DFT results

HSE06+D3 gives wurtzite ZnS (P63mc) a volume per atom of 19 A^3/atom. As measured, it has a volume of 19.81 Å³/atom (diffraction).